{"compound": "AgIn8", "space_group": "I4/mmm, #139", "system": "(110) facet, 13.9 Å thick", "method": "HSE03", "workfunction [eV]": 4.11}
{"compound": "BiInSb2Te6", "system": "Br replacing Te (BrTe) (next to 1 In and 2 Sb) in a sheet, site fraction 1/12", "method": "r2SCAN", "remark": "doubtful", "workfunction [eV]": 4.45}
{"compound": "hcp Sn", "method": "PET-OMAD-S (machine-learned potential)", "volume per atom [Å^3/atom]": 26.3, "lab value": "Sn (I41/amd): volume = 27.05 Å³/atom (diffraction)"}
{"compound": "ZrGaSe", "space_group": "P4/nmm, #129", "method": "PBEsol", "D(E) averaged from about 0.2 eV below to about 0.2 eV above EF [states/eV per atom]": 0.503}
{"compound": "TiCoP", "space_group": "Pnma", "method": "PET-OMAD-S (machine-learned potential)", "volume per atom [Å^3/atom]": 11.8}
{"compound": "MoB3", "space_group": "R-3m, #166", "method": "HISS", "D(E) averaged from about 0.4 eV below to about 0.4 eV above EF [states/eV per atom]": 0.078}
{"compound": "NaBC", "space_group": "P6_3/mmc, #194", "system": "Si replacing B (SiB), site fraction 1/18", "method": "r2SCAN", "energy of substitution [eV]": 2.11}
{"compound": "Ag4InBi", "space_group": "F-43m", "system": "neutral Ag-on-In antisite, 24-atom cell", "method": "r2SCAN", "average displacement of first-nearest-neighbor atoms away from the defect site [angstrom]": -0.029, "largest displacement of a host atom [angstrom]": 0.054}